DFT results

| Formula | Space group | Case | Theory | Average volume per atom [Å³/atom] | observed |
|---|---|---|---|---|---|
| rhombohedral In$_{2}$Al$_{2}$PAs$_{3}$ | R3m, no. 160 | -2.4% biaxial strain in the (11-20) plane | r2SCAN | 19.6 | - |
| cubic intermetallic Ti$_{3}$Sn | Pm$\bar{3}$m, no. 221 | -0.75% uniaxial strain along [001] | PBEsol | 17.4 | - |
| hexagonal boron nitride | - | -0.75% biaxial strain in the (0001) plane | LDA | 8.6 | unstrained BN (P63/mmc): volume 9.04 Å³/atom (diffraction) |
| Ga3AlO6 | Cm | -1.5% uniaxial strain along [001] | PBEsol | 10.3 | - |
| orthorhombic In$_{2}$NCl | Pmn2$_{1}$, no. 31 | - | LDA | 20.7 | - |
| cubic intermetallic ScPd$_{5}$ | F$\bar{4}$3m, no. 216 | - | PBE | 16.8 | - |
| tetragonal lead strontium fluoride Pb$_{2}$SrF$_{6}$ | I4/mmm, no. 139 | - | SevenNet-0 (machine-learned potential) | 18.8 | - |
| monoclinic rubidium tellurite | C2/m, no. 12 | +1% biaxial strain in the (010) plane | PET-OMAD-S (machine-learned potential) | 23.7 | unstrained Rb2TeO3 (C2/m): volume 22.73 Å³/atom (diffraction) |
| Li2CdSnGa2 | R3m | - | PBEsol | 20.6 | - |
| GaAl4BN6 | P3m1 | - | PBEsol | 9.9 | - |
| trigonal scandium indium gallium nitride ScInGaN$_{3}$ | P3m1, no. 156 | -0.8% biaxial strain in the (10-10) plane | SCAN | 11.0 | - |
| monoclinic manganese iron boride MnFeB$_{8}$ | P2/m, no. 10 | - | MACE-MPA-0 (machine-learned potential) | 7.1 | - |
| rhombohedral hafnium zirconium niobium nitride HfZr$_{2}$Nb$_{2}$N$_{5}$ | R3m, no. 160 | +0.8% biaxial strain in the (0001) plane | MACE-MPA-0 (machine-learned potential) | 11.7 | - |
| In2GaAlP4 | Pmm2 | - | PBE | 23.5 | - |
| RhCo3Pt | R3m | +0.8% biaxial strain in the (0001) plane | MACE-MPA-0 (machine-learned potential) | 13.1 | - |
| tetragonal barium strontium zirconium oxide BaSrZr$_{2}$O$_{6}$ | P4/mmm, no. 123 | at 6 GPa | MACE-MPA-0+D3(BJ) (machine-learned potential) | 14.3 | - |
| monoclinic SnGe$_{4}$Te$_{5}$ | Cm, no. 8 | - | PET-OMAD-S (machine-learned potential) | 27.0 | - |
| trigonal yttrium aluminum silicide YAl$_{2}$Si$_{2}$ | P$\bar{3}$m1, no. 164 | - | PBE | 20.2 | volume 20.06 Å³/atom (diffraction) |
| tetragonal intermetallic Ru$_{2}$PtCuAl | I4mm, no. 107 | - | PBEsol | 13.2 | - |
| CuInS2 | P3m1 | - | PET-MAD-S 1.6 (machine-learned potential) | 21.2 | CuInS2 (I-42d): volume 21.22 Å³/atom (diffraction) |
| cubic intermetallic InPt$_{2}$ | Fd$\bar{3}$m, no. 227 | - | PET-OMAD-S (machine-learned potential) | 17.6 | - |
| monoclinic manganese iron phosphide Mn$_{3}$FeP$_{4}$ | Pm, no. 6 | - | PBE | 11.8 | - |
| rhombohedral gold indium tin antimonide AuIn$_{2}$Sn$_{2}$Sb | R3m, no. 160 | - | PBEsol | 26.9 | - |
| Zn2Hg2S3Se | Pmm2 | - | Stillinger-Weber (force field) | 23.1 | - |
| tetragonal lead zirconium oxide Pb$_{3}$Zr$_{2}$O$_{7}$ | I4/mmm, no. 139 | - | PBEsol | 14.9 | - |
| AlBPSb | R3m | - | PET-OMAD-S (machine-learned potential) | 19.2 | - |
| rhombohedral sodium tetrafluoroantimonate | R$\bar{3}$m, no. 166 | - | RPBE | 15.7 | NaSbF4 (P21/c): volume 15.89 Å³/atom (diffraction) |
| Li2Pt5Zn5 | Cmm2 | -1.5% biaxial strain in the (001) plane | PBEsol | 16.1 | - |
| PdPb2 | I4/mcm | +0.5% biaxial strain in the (001) plane | PET-OMat-S (machine-learned potential) | 24.6 | unstrained PdPb2 (I4/mcm): volume 22.95 Å³/atom (diffraction) |
| rhombohedral barium aluminum tin oxide BaAl$_{2}$SnO$_{6}$ | R32, no. 155 | - | SevenNet-l3i5+D3(BJ) (machine-learned potential) | 11.2 | - |
| rhombohedral lithium tantalum niobium oxide Li$_{2}$TaNbO$_{6}$ | R3, no. 146 | +2% biaxial strain in the (0001) plane | SevenNet-l3i5 (machine-learned potential) | 11.3 | - |
| Ti4TaGa4Al | C2/m | +1% uniaxial strain along [001] | PBE | 16.1 | - |